monoclinic AlGa2BN4 (Pm) (-3% biaxial strain in the (001) plane, other dimensions held) was studied in HSE06@PBE, where its calculated bandgap energy equals 3.60 eV.
Pb3Ti2SnO9 (P4mm) was studied in HSE06, where its calculated bandgap energy equals 2.88 eV.
cubic MoCaSr2O6 (Fm-3m) (at 4.5 GPa) was studied in GW (G₀W₀@PBE), where its calculated bandgap energy equals 3.52 eV. Measurements on MoCaSr2O6 (P21/c) at ambient pressure find an optical gap of 2.7 eV (at room temperature, from the onset of optical absorption).
Within GGA-PBEsol, monoclinic ordered MgS0.25Se0.25Te0.5 (Pm) (Pm order with 62% unlike pairs) is found to have a calculated bandgap energy of 2.05 eV.
rhombohedral ordered GeSe0.5Te0.5 (R-3m) was studied in GGA-PBEsol (remark: doubtful: the gap is so narrow that the bands may be crossed or inverted), where its calculated bandgap energy equals 0.10 eV.
rhombohedral AlGaO3 (R-3) (at 4.5 GPa) was studied in GGA-PBEsol, where its calculated bandgap energy equals 4.24 eV. Measurements on AlGaO3 (alloy, R-3c) find a band gap of 6.45 eV (film, XPS energy-loss onset).
Within HSE06, In2PAs (Pmn21) is found to have a calculated bandgap energy of 0.64 eV.
Within HSE06@PBE, monoclinic In2GeSiO7 (Cm) (+2% uniaxial strain along [010], other dimensions held) is found to have a calculated bandgap energy of 4.07 eV.
GeSi3O8 (Pmmm) was studied in GW (G₀W₀@PBEsol), where its calculated bandgap energy equals 6.66 eV.
Within B3LYP, cubic NiSrK2N6O12 (Fm-3) (at 4.5 GPa) is found to have a calculated bandgap energy of 3.47 eV.
Within GGA-PBE, InGaAl2O6 (R3) is found to have a calculated bandgap energy of 2.96 eV.
Within PBE0, Zn3CdSnSiO8 (R3m) is found to have a calculated bandgap energy of 3.56 eV.
Within GLLB-SC, antiperovskite Ca3NSb (on the lattice of Ca3NBi) is found to have a calculated bandgap energy of 1.70 eV.
WSeS (P-6m2) was studied in PBE+D3(BJ), where its calculated bandgap energy equals 0.57 eV. In the lab, WSeS (P3m1) shows an optical gap of 1.9 eV (film, 1 layer, 0 K, photoluminescence).
rock-salt rubidium iodide (Fm-3m) (at 0.5 GPa) was studied in RPBE, where its calculated bandgap energy equals 4.01 eV. When RbI (rocksalt, Fm-3m) at ambient pressure is measured, the band gap is 6.1 eV.
Within GGA-PBEsol, Fe2OSe (Cmmm) (-1% biaxial strain in the (001) plane) is found to have a calculated bandgap energy of 0.00 eV.
ε-SnCu3 (Pmmn) (-3% uniaxial strain along [001], other dimensions held) was studied in PBE+D3(BJ), where its calculated bandgap energy equals 0.00 eV. In experiments on unstrained SnCu3 (phase not stated), the band gap is 0 eV (a metal, no gap).
Within GGA-PBE, a 2D form of Al3Se2S is found to have a calculated bandgap energy of 2.01 eV.
monoclinic ordered Cd0.2Zn0.8O (Cm) was studied in HSE06@PBE, where its calculated bandgap energy equals 1.99 eV.
monoclinic WHf3Ge3Si5 (P2) (on the lattice of Ti3WGe3Si5) was studied in r2SCAN+rVV10, where its calculated bandgap energy equals 0.00 eV.
Within HSE06, Cs2HgTe (Fm-3m) is found to have a calculated bandgap energy of 2.20 eV.
Within AM05, orthorhombic Al5Ni (Amm2) is found to have a calculated bandgap energy of 0.00 eV.
Within rSCAN, monoclinic CdPb3Se4 (C2/m) (+3% biaxial strain in the (100) plane) is found to have a calculated bandgap energy of 0.93 eV.
δ-HAlO2 (Pmn2_1) was studied in HSE06@PBE, where its calculated bandgap energy equals 7.88 eV.